DFT results

[HSE06] ZrTaSi (I4/mmm) (remark: without LO-TO splitting): maximum zone-center phonon frequency (no LO-TO splitting) = 356 cm-1
[MACE-MPA-0 (machine-learned potential)] Pd4InGaAl4 (C2/m), at 3 GPa (remark: without LO-TO splitting): maximum zone-center phonon frequency (no LO-TO splitting) = 323 cm-1
[r²SCAN] CsRbLiInH6 (P3m1), -0.8% biaxial strain in the (0001) plane (remark: without LO-TO splitting): maximum zone-center phonon frequency (no LO-TO splitting) = 1379 cm-1
[MACE-MPA-0+D3(BJ) (machine-learned potential)] monoclinic As₂Se₃ (remark: doubtful: it relaxed to a cell whose proportions differ from the given one's by over 8%; without LO-TO splitting): maximum zone-center phonon frequency (no LO-TO splitting) = 254 cm-1
[r²SCAN] Zn3Ga2Se6 (R3), -1% uniaxial strain along [0001] (remark: without LO-TO splitting): maximum zone-center phonon frequency (no LO-TO splitting) = 250 cm-1
[PBEsol] trigonal InAl₂P₃ (#156) (remark: without LO-TO splitting): maximum zone-center phonon frequency (no LO-TO splitting) = 437 cm-1
[PBEsol] AgCu2SbS4 (I-42m) (remark: without LO-TO splitting): maximum zone-center phonon frequency (no LO-TO splitting) = 316 cm-1
[LDA] RbCl2F (P4/mmm), +1% uniaxial strain along [100], other dimensions held (remark: without LO-TO splitting): maximum zone-center phonon frequency (no LO-TO splitting) = 451 cm-1
[r²SCAN] hexagonal YRu (#194) (remark: without LO-TO splitting): maximum zone-center phonon frequency (no LO-TO splitting) = 316 cm-1
[r²SCAN] trigonal In₄N₃As (#156), under uniaxial strain of -2.4% in the [0001] direction (remark: doubtful: the k-mesh, or the interpolation on it, may be too coarse; without LO-TO splitting): maximum zone-center phonon frequency (no LO-TO splitting) = 546 cm-1
[r²SCAN] tetragonal MnAlSn (#107) (remark: without LO-TO splitting): maximum zone-center phonon frequency (no LO-TO splitting) = 375 cm-1
[PBEsol] α-Bi₂O₃ (#14) (remark: without LO-TO splitting): maximum zone-center phonon frequency (no LO-TO splitting) = 518 cm-1
[rev-vdW-DF2] monoclinic ZrTeS₄ (#10) (remark: without LO-TO splitting): maximum zone-center phonon frequency (no LO-TO splitting) = 306 cm-1
[CAM-B3LYP] 3C-SiC (remark: without LO-TO splitting): maximum zone-center phonon frequency (no LO-TO splitting) = 819 cm-1; vs measured: highest zone-centre phonon 797.5 cm⁻¹ (3C (zinc blende), 292 K, FTIR reflectance)
[r²SCAN] orthorhombic Cd₂SnO₄ (#55), sheared by +3.6% between the [001] and [010] axes (remark: without LO-TO splitting): maximum zone-center phonon frequency (no LO-TO splitting) = 612 cm-1
[rVV10] Nb2SnS3Se3 (P3m1) (remark: without LO-TO splitting): maximum zone-center phonon frequency (no LO-TO splitting) = 349 cm-1
[r²SCAN] orthorhombic ordered In₀.₂₅Al₀.₇₅Sb (#25), under uniaxial strain of -0.8% in the [100] direction (remark: without LO-TO splitting): maximum zone-center phonon frequency (no LO-TO splitting) = 332 cm-1
[SevenNet-l3i5+D3(BJ) (machine-learned potential)] tetragonal YScIn₂N₄ (#99), (001) plane strained biaxially by +2%, remaining dimensions unchanged (remark: without LO-TO splitting): maximum zone-center phonon frequency (no LO-TO splitting) = 595 cm-1
[r²SCAN] Cd3ZnO4 (Pm), +5.4% shear strain between [001] and [010] (remark: without LO-TO splitting): maximum zone-center phonon frequency (no LO-TO splitting) = 510 cm-1
[r²SCAN] rhombohedral ordered GaP₀.₂₅As₀.₂₅Sb₀.₅ (#160), pressure: 4.5 GPa (remark: without LO-TO splitting): maximum zone-center phonon frequency (no LO-TO splitting) = 377 cm-1
[LDA] tetragonal BiSbO₄ (#88) (remark: without LO-TO splitting): maximum zone-center phonon frequency (no LO-TO splitting) = 658 cm-1; vs measured: BiSbO4 (C2/c): highest zone-centre phonon 783 cm⁻¹ (powder, Raman)
[LDA] cubic Pd₂P (#225) (remark: without LO-TO splitting): maximum zone-center phonon frequency (no LO-TO splitting) = 281 cm-1
[HSE06] tetragonal Ba₂HfS₂Se₂ (#139), +2.4% (001) biaxial strain (remark: without LO-TO splitting): maximum zone-center phonon frequency (no LO-TO splitting) = 295 cm-1
[GFN1-xTB (tight binding)] tetragonal B₂AsN (#115) (remark: without LO-TO splitting): maximum zone-center phonon frequency (no LO-TO splitting) = 852 cm-1
[HSE06] monoclinic Al₄N₃P (#8), sheared by +1.5% between the [010] and [100] axes (remark: without LO-TO splitting): maximum zone-center phonon frequency (no LO-TO splitting) = 666 cm-1
[PET-MAD-S 1.6+D3(BJ) (machine-learned potential)] rhombohedral SrCaBiBr (#160) (remark: without LO-TO splitting): maximum zone-center phonon frequency (no LO-TO splitting) = 182 cm-1
[r²SCAN] stannite-type Cu₂CdSnTe₄, under uniaxial strain of -0.8% in the [001] direction (remark: without LO-TO splitting): maximum zone-center phonon frequency (no LO-TO splitting) = 187 cm-1; vs measured: unstrained Cu2CdSnTe4 (I-42m): highest zone-centre phonon 196 cm⁻¹ (powder, Raman)
[r²SCAN] HfPt2O6 (P-31m) (remark: without LO-TO splitting): maximum zone-center phonon frequency (no LO-TO splitting) = 754 cm-1
[PBEsol] monoclinic BeZn₂SeTeS (#8) (remark: without LO-TO splitting): maximum zone-center phonon frequency (no LO-TO splitting) = 528 cm-1
[r²SCAN] tetragonal V₃Ni₂ (#139), under uniaxial strain of +2% in the [001] direction (remark: without LO-TO splitting): maximum zone-center phonon frequency (no LO-TO splitting) = 296 cm-1
[r²SCAN] monoclinic Sn₂Pb₃S₂Te₃ (#8) (remark: without LO-TO splitting): maximum zone-center phonon frequency (no LO-TO splitting) = 219 cm-1
[r²SCAN] K2TeO4 (I4/mmm) (remark: without LO-TO splitting): maximum zone-center phonon frequency (no LO-TO splitting) = 728 cm-1